Task: estimate the PET-OMAD-S (machine-learned potential) result for ordered In0.25Ga0.625Al0.125N (P3m1, #156) (+1.6% biaxial strain parallel to (0001), zero out-of-plane strain).
Answer: energy difference ΔE with respect to the unstrained lattice 7.376 meV atom⁻¹ and mean biaxial stress (tension positive) 5.835 GPa

When WIr (Pmma) is measured, the volume is 14.78 Å³/atom (diffraction).
Q: What does DFT-PBE give for WIr (P4/mmm, #123)?
A: The volume per atom is 15.2 Å³/atom.

Q: What does DFT-PBE give for Ba4PdO6 (R-3c, #167)?
A: The mass per unit volume is 6.386 g/cm³, the mean NN distance is 2.327 Å, the lattice parameter along the a axis is 10.31 Å, the lattice parameter c is 12.75 Å and the average first-shell bond length around the Ba site is 2.784 Å.

When unstrained TlCl (CsCl structure, Pm-3m) is measured, the smallest direct gap is 3.41 eV (4.2 K, X6+ to X6-).
Q: What does HSE06@PBE give for TlCl (Fm-3m, #225) (+1.5% [001] uniaxial strain)?
A: The calculated minimum direct energy gap is 3.320 eV.

Q: What does DFT (LDA) give for Be2BiI (P3m1, #156) (remark: without LO-TO splitting)?
A: The highest Γ-point phonon frequency is 502 cm^-1.

Experimentally, InSe (phase not stated) has a band gap of 1.2 eV.
Task: estimate the HSE06+D3(BJ) result for monoclinic InSe.
Answer: calculated E_gap 1.20 eV

Task: estimate the DFT-PBE result for ordered W0.5Mo0.5Se2 (P-6m2, #187).
Answer: directionally averaged hole effective mass (harmonic mean) 0.879 m0

Task: estimate the HSE06@PBE result for LiSbO2 (P4mm, #99) (remark: doubtful: the step to a band edge, which was taken from another method's bands, may not hold here).
Answer: calculated E_gap 1.67 eV

Q: What does DFT-PBEsol give for CV2 (P-3m1, #164)?
A: The ⟨ρλ⟩ (orientational average) is 23.35 10⁻¹⁶ Ω m², the in-plane ρλ product is 24.37 10⁻¹⁶ Ω m², the c-axis resistivity–mean free path product is 21.56 10⁻¹⁶ Ω m², the Poisson's ratio (Voigt–Reuss–Hill average) is 0.328, the polycrystalline longitudinal sound velocity is 7.761 km/s and the transverse elastic wave velocity in the polycrystal is 3.927 km/s.

Task: estimate the rVV10 result for KOsCa2O6 (Fm-3m, #225).
Answer: net magnetization 0.05 μ_B/atom

Task: estimate the revPBE result for KLaHf2O6 (Amm2, #38).
Answer: directionally averaged hole effective mass (harmonic mean) 1.448 m0

Task: estimate the DFT-r2SCAN result for CaAl2HfO6 (R32, #155).
Answer: ΔE_f -3.41 eV atom⁻¹

Q: What does WC give for V6SnSb (Pm-3, #200) (biaxial ε_∥ = +2%, (110) plane)?
A: The calculated E_gap is 0.00 eV.

Q: What does optB88-vdW give for ZrWGa6 (C2/m, #12) (biaxial ε_∥ = +2%, (010) plane)?
A: The calculated E_gap is 0.00 eV.

Task: estimate the DFT-PBEsol result for MgZnGe2O6 (R3).
Answer: lattice parameter along the a axis 4.971 Å, lattice parameter c 13.83 Å, mass per unit volume 5.571 g/cm³ and mean NN distance 1.903 Å

Task: estimate the DFT-PBEsol result for In2GaAlSb4 (P-4m2).
Answer: volume per atom 31.7 Å³/atom

Task: estimate the DFT-PBE result for Nb4CNS2 (P-3m1, #164) (under +1.2% shear between [1-100] and [0001]).
Answer: mean NN distance 2.299 Å, minimum first-shell distance around S 2.615 Å and maximum distance from S to its first-shell neighbors 2.645 Å

In the lab, KNbO3 (orthorhombic perovskite, Amm2) shows a formation enthalpy of -1336 kJ/mol (powder, 298 K, oxide melt solution calorimetry with thermochemical cycle).
Task: estimate the MACE-MPA-0+D3(BJ) (machine-learned potential) result for KNbO3 (Pm-3m, #221).
Answer: ΔE_f -2.65 eV atom⁻¹

Q: What does PBE+D3 give for Mg3Li2Au (P-3m1, #164) (biaxial ε_∥ = +1.5%, (10-10) plane)?
A: The DOS near E_F (about ±0.2 eV) is 0.340 states/eV per atom, the energy difference ΔE with respect to the unstrained lattice is 2.225 meV atom⁻¹ and the mean biaxial stress (tension positive) is 1.202 GPa.

Task: estimate the PET-MAD-S 1.6 (machine-learned potential) result for In6PAs2Sb3 (Pm, #6).
Answer: ΔE_f -0.28 eV atom⁻¹

Q: What does DFT-PBE give for HfTi2IrSi4 (Pm, #6) (biaxial ε_∥ = -1.2%, (001) plane)?
A: The DOS near E_F (about ±0.2 eV) is 0.502 states/eV per atom, the energy difference ΔE with respect to the unstrained lattice is 2.908 meV atom⁻¹ and the mean biaxial stress (tension positive) is -2.439 GPa.

In the lab, unstrained CoGe (P213) shows a band gap of 0 eV (metallic, no gap).
Task: estimate the DFT-PBEsol result for monoclinic CoGe (C2/m) (+4.5% shear strain between [010] and [100]).
Answer: calculated E_gap 0.00 eV

Task: estimate the PET-MAD-S 1.6+D3(BJ) (machine-learned potential) result for Na4AgF3Br2 (Immm) (-1% uniaxial strain along [010]).
Answer: volume per atom 17.7 Å³/atom

Q: What does optB88-vdW give for TaW3S8 (P-6m2, #187)?
A: The volume per atom is 18.8 Å³/atom.

Q: What does optB86b-vdW give for Mn3Co3GaSn (P4mm)?
A: The calculated E_gap is 0.00 eV.

Task: estimate the DFT-r2SCAN result for ordered Hf0.5Ti0.5IrSi2 (Pm, #6).
Answer: volume per atom 14.7 Å³/atom

Task: estimate the PET-OMat-S+D3(BJ) (machine-learned potential) result for MoSeTe (R3m) (+1.2% biaxial strain in the (0001) plane).
Answer: energy difference ΔE with respect to the unstrained lattice 3.733 meV atom⁻¹ and mean biaxial stress (tension positive) 2.062 GPa

Q: What does LAK give for gaspéite (NiCO3)?
A: The net magnetization is 0.00 μ_B/atom.

Task: estimate the GFN1-xTB (tight binding) result for WS3 (Pm-3m) (-2.4% biaxial strain in the (111) plane) (remark: without LO-TO splitting).
Answer: highest Γ-point phonon frequency 477 cm^-1

Task: estimate the DFT-PBE result for cubic PbTiO3.
Answer: calculated E_gap 1.62 eV

Task: estimate the DFT-PBE result for TaCr2 (P63/mmc) (+2.4% biaxial strain in the (11-20) plane, other dimensions held).
Answer: calculated E_gap 0.00 eV

Q: What does DFT-PBE give for TiSi4C5 (R3m)?
A: The effective mass of electrons is 0.99 m0.